Simulation summary

Task: estimate the PET-OMat-S (machine-learned potential) result for SnPbSSe (R3m, rhombohedral).
Answer: formation energy -0.49 eV/atom

Q: What does GGA-PBE give for a neutral platinum-site vacancy (next to 3 Pt and 3 Te) in mitrofanovite Pt3Te4 (R-3m, rhombohedral) (supercell size: 28 atoms, chemical potential limit: Te-rich)?
A: The formation energy is 1.09 eV.

Q: What does r2SCAN+rVV10 give for a substitutional sulfur impurity at the oxygen site (site 1 of 4) in Sn5CdO6 (Pmm2, orthorhombic) (substitution level 1/12) (remark: doubtful: it includes the strain energy of another functional's geometry)?
A: The ΔE_sub is 2.57 eV.

Q: What does GFN1-xTB (tight binding) give for carborundum (Iba2, orthorhombic)?
A: The mixing energy relative to Si and C in the Ia-3 structure is 186.3 meV atom⁻¹.

Q: What does GGA-PBE give for a substitutional phosphorus impurity at the selenium site in zirconium(IV) selenide (P-3m1, trigonal) (+0.75% (0001) epitaxial strain, dopant fraction 1/18)?
A: The theoretical HOMO-LUMO energy gap ΔE_HL is 0.000 eV.

Task: estimate the SevenNet-0+D3(BJ) (machine-learned potential) result for Nb6AsP5 (C2, monoclinic).
Answer: bulk modulus K 189 GPa

Task: estimate the GGA-PBEsol result for the (10-10) surface of Pb5Sb (R32) (5.2 Å film).
Answer: E_surf 0.38 J m⁻²

Q: What does GGA-PBEsol give for the (1 1 0) facet of NiPdSi2 (Pmm2, orthorhombic) (9.1 Å slab)?
A: The theoretical bandgap energy is 0.00 eV.

Task: estimate the r²SCAN result for a substitutional tantalum impurity at the niobium site in WC-type niobium(III) nitride (with 25% tantalum).
Answer: DOS within ~0.4 eV of E_F 0.084 states/eV per atom

Q: What does GGA-PBEsol give for Pt3Cs2S4 (Fmmm, orthorhombic)?
A: The unit-cell edge length a is 6.417 Å, the lattice parameter b is 10.91 Å, the unit-cell edge length c is 13.58 Å, the ρ is 6.843 g/cm^3, the mean nearest-neighbour (NN) spacing is 2.639 Å and the average distance between Pt and its 4 nearest neighbours is 2.345 Å.
In the lab, it shows a = 6.39, b = 10.86, c = 13.6 Å (diffraction, on the paper's own axes).

Task: estimate the GGA-PBE result for a (001) film of ScSe (about 8 Å thick).
Answer: work function φ 2.95 eV

Task: estimate the GGA-PBEsol result for a neutral silicon antisite on the tantalum site in Ti3TaSi4 (Pmmm, orthorhombic) (32 atoms/cell).
Answer: mean outward relaxation of the nearest neighbours around the defect -0.011 Å and displacement d_max of the most displaced host atom 0.192 Å